First-principles data

- GaAu₂MgBa (space group I4̄m2, No. 119), gold-site indium, site fraction 1/10: GGA-PBEsol substitution energy 0.7 eV
- Sc2Mn2Ga2C (space group C2/m), (010) surface, 8.2 Å film: r²SCAN (remark: doubtful) largest spin moment on one atom 3.268 μB
- AlY₂LaC (space group P2/m, No. 10), lanthanum-site barium, site fraction 1/6: WC (remark: doubtful: it includes the strain energy of another functional's geometry) substitution energy 1.4 eV
- Bi2Te3, neutral Te vacancy (site 3 of 3) in a sheet, 30-atom cell, Bi-rich: PET-OMat-S (machine-learned potential) formation energy 1.1 eV
- hexagonal cuprous phosphide, phosphorus-site antimony, site fraction 1/6: PET-OMAD-S (machine-learned potential) substitution energy 1.1 eV
- ordered Ga₀.₄Al₀.₆P₀.₆Sb₀.₄ (space group Imm2, No. 44): HSE lattice constant a 4.057 Å, lattice constant b 20.27 Å, lattice constant c 5.743 Å, density 3.915 g/cm³, mean distance to the nearest neighbour 2.431 Å, shortest distance between two atoms 2.381 Å
- AgW₆ (space group R3̄, No. 148), (101̄0) slab, 6.9 Å thick film: EAM (force field) surface energy 2.0 J/m²
- Sn₃AsTe₂ (space group P1̄, No. 2): DFT-LDA density of states within about 0.4 eV of the Fermi level 0.440 states/eV per atom
- NiRuY₂ (space group P4/mmm, No. 123), yttrium-site lutetium, site fraction 1/16: r²SCAN lattice constant a 3.395 Å, lattice constant c 6.682 Å, mean distance from the doped site to its 8 nearest neighbours 2.895 Å, change in volume per atom -0.495 %
- delta-gallium(II) selenide (space group P6₃mc, No. 186), sheet, 1 ML: r2SCAN+rVV10 computed band gap 2.6 eV; vs measured: GaSe (P63mc): band gap 3.5 eV (film, 1 layer, 77 K, scanning tunnelling spectroscopy)
- Bi₂Zn₂Ba (space group I4/mmm, No. 139), (1 0 0) slab, 5.0 Å thick film: GGA-PBEsol computed band gap 0.0 eV
- AuPd₂Cr (space group P4/mmm, No. 123), gold-site lithium, site fraction 1/8: r²SCAN density of states within about 0.4 eV of the Fermi level 0.793 states/eV per atom, spin polarisation near the Fermi level 59.27 %, net spin moment of the cell 29.43 μB, largest spin moment on one atom 3.674 μB